Computed values

r2SCAN predicts that Nb3MoAl2C2 (space group P3m1) has a formation energy per atom of -0.52 eV atom⁻¹.
HSE06 predicts that GaPt₃ (space group No. 221) (cell parameters taken from Pt₃Sn) has a calculated band-gap energy of 0.00 eV.
HSE06 gives Ga4GeBi2Se (space group I-42m) a cell volume per atom of 28.0 Å3/atom.
r2SCAN gives AuCa₂As (space group No. 225) (remark: without LO-TO splitting) a highest optical phonon frequency at Γ of 193 cm-1.
PBEsol gives Sn₂AcKSe₄ (space group No. 139) a formation energy per atom of -1.06 eV atom⁻¹.
HSE06 gives AgHg2InS4 (space group I-42m) a cell volume per atom of 25.4 Å3/atom.
PET-OMat-S+D3(BJ) (machine-learned potential) predicts that Be₃CdSeTe₃ (space group No. 38) (remark: without LO-TO splitting) has a highest optical phonon frequency at Γ of 515 cm-1.
SevenNet-l3i5+D3(BJ) (machine-learned potential) predicts that Sn₃S₂Se₄ (space group No. 156) (remark: without LO-TO splitting) has a highest optical phonon frequency at Γ of 298 cm-1.
LDA predicts that Al₃In₅Sb₈ (space group No. 8) (remark: doubtful: it includes the strain energy of another functional's geometry) has a formation energy per atom of -0.09 eV atom⁻¹.
PET-OMat-S (machine-learned potential) predicts that GaAl2N3 (space group Imm2) has an isotropic average of the lattice thermal conductivity tensor at room temperature of 94.31 W/(m K) and a Tr(κL)/3 at room temperature with zero isotopic mass variance of 99.00 W/(m K).
r2SCAN+SOC gives Hg₃LiPd₂Y₆ (space group No. 107) a cell volume per atom of 23.8 Å3/atom.
mBEEF predicts that C40 vanadium disilicide has a cell volume per atom of 12.4 Å3/atom. Experiment gives it a volume of 12.82 Å³/atom (diffraction).
revTPSS gives L10 IrV a cell volume per atom of 13.5 Å3/atom. In the lab, it shows a volume of 13.79 Å³/atom (diffraction).
PBEsol gives TlGaS2 (space group I4/mcm) a calculated band-gap energy of 0.00 eV. In the lab, TlGaS2 (C2/c) shows a band gap of 2.45 eV (direct).
r2SCAN gives L12 CoNi₃ (space group No. 221) (remark: doubtful: the cells may be in different spin or electronic states, so their differences needn't come from the stated change; without LO-TO splitting) a highest optical phonon frequency at Γ of 293 cm-1.
Stillinger-Weber (force field) predicts that ZnHg₄S₅ (space group No. 119) has a stiffness matrix element C44 of 21.58 GPa, a Poisson's ratio (Voigt–Reuss–Hill average) of 0.363, an aggregate compressional wave velocity VP of 3.766 km/s, a transverse elastic wave velocity in the polycrystal of 1.749 km/s and a Debye temperature (elastic) of 203.4 K.
HSE12s gives diindium pentatelluride (space group No. 87) ((001)-plane biaxial strain: -4.5%, cell clamped out of plane) a calculated minimum direct band gap of 1.394 eV, an E(ε) − E(0) of 18.18 meV per atom and an average in-plane stress (tensile positive) of -2.220 GPa.
PBEsol gives Ni3AgAu2In6 (space group R-3) (+4.5% biaxial strain in the (0001) plane, other dimensions held) (remark: without LO-TO splitting) a highest optical phonon frequency at Γ of 211 cm-1.
r2SCAN gives magnesium carbodiimide (space group No. 166) a structural energy difference relative to the P63/mmc form of -0.76 meV per atom.
SevenNet-0+D3(BJ) (machine-learned potential) predicts that KAgTiF6 (space group P312) has a bulk modulus K of 24 GPa.
PBEsol gives Mg2NiGa3 (space group Pmm2) (remark: without LO-TO splitting) a highest optical phonon frequency at Γ of 267 cm-1.
LDA gives SnSTe (space group No. 12) ((100) biaxial strain, ε = +0.8%) a cell volume per atom of 27.0 Å3/atom.
r2SCAN predicts that In₄TlBr₃I₂ (space group No. 12) has a mh* (harmonic average over directions) of 0.371 m₀, a highest Γ-point phonon frequency of the simulation cell of 96.99 cm-1 and a ΔE_mix vs. C2/m Tl₅Br₃I₂ and C2/m In₅Br₃I₂ of -0.623 meV per atom.
HSE06 gives VNaI₃ (space group No. 194) (remark: not the ground state) a formation energy per atom of -1.18 eV atom⁻¹.
HSE06+D3(BJ) gives rhombohedral Sb2Te3 (space group R-3m) (+0.8% uniaxial strain along [1-100]) an E(ε) − E(0) of 0.475 meV per atom and a uniaxial stress σ (positive in tension) of 0.633 GPa.
PET-MAD-S 1.6 (machine-learned potential) gives CGe6Si (space group P3m1) a cell volume per atom of 19.7 Å3/atom.
SevenNet-0 (machine-learned potential) gives AlKS₂ (space group No. 40) a formation energy per atom of -1.28 eV atom⁻¹.
HSE06+D3(BJ) predicts that SnHf₂S₂Se₄ (space group No. 156) ((0001) biaxial strain, ε = -3%) has a calculated band-gap energy of 0.44 eV.
HSE06 predicts that RhAgTl₂H₆ (space group No. 164) has a calculated minimum direct band gap of 2.440 eV.
PET-OMAD-S (machine-learned potential) predicts that Ag₄Nb (space group No. 87) ((001) biaxial strain, ε = -2%) has an E(ε) − E(0) of 5.482 meV per atom and an average in-plane stress (tensile positive) of -2.989 GPa.
r2SCAN predicts that GaNaFr₂ClF₅ (space group No. 107) has a calculated density of 5.554 g/cm3, a nearest-neighbor distance averaged over all atoms of 2.256 Å, a lattice parameter a of 6.610 Å, a lattice constant c of 9.159 Å, a nearest-neighbor distance averaged over F atoms of 1.906 Å and a nearest-neighbor distance averaged over Cl atoms of 2.444 Å.
r2SCAN predicts that Cd₂SeS (space group No. 115) (2:2 superlattice) has a calculated density of 5.151 g/cm3, a nearest-neighbor distance averaged over all atoms of 2.590 Å, a lattice parameter a of 4.251 Å, a lattice constant c of 11.98 Å, a mean nearest-neighbour (NN) distance of sulfur for a coordination number of 4 of 2.557 Å and a mean nearest-neighbour (NN) distance of selenium for a coordination number of 4 of 2.645 Å.